First-principles data

| Formula | Symmetry | Case | Theory | Result | observed |
|---|---|---|---|---|---|
| AgY₂ScC | P4/mmm, No. 123 | - | OFR2 | DOS within ~0.2 eV of E_F 1.058 states/eV per atom | - |
| L12 CrPt₃ | Pm3̄m, No. 221 | - | rMGGAC | DOS within ~0.2 eV of E_F 1.266 states/eV per atom; average Fermi velocity 3.068 10⁵ m/s; spin polarization around the Fermi energy 47.49 %; largest local magnetic moment (spin contribution) 3.265 Bohr magnetons | ordered moment = 2.88 μB (for Cr, polarized neutron diffraction) |
| Gd3RhZn2 | P4/mmm | - | HSE06 hybrid DFT | DOS within ~0.2 eV of E_F 0.527 states/eV per atom; spin polarization around the Fermi energy -8.99 %; arithmetic mean of the Voigt and Reuss shear moduli 13.90 GPa; aggregate Young's modulus Y (VRH) 39.07 GPa; second-order elastic constant C11 83.77 GPa; second-order elastic constant C12 82.16 GPa | - |
| Nb₂W₅ | R3̄m, No. 166 | -0.5% (0001) biaxial strain | r2SCAN+SOC | DOS within ~0.2 eV of E_F 0.374 states/eV per atom; E(ε) − E(0) 1.100 meV/atom; mean in-plane normal stress in the tension-positive convention -2.026 GPa | - |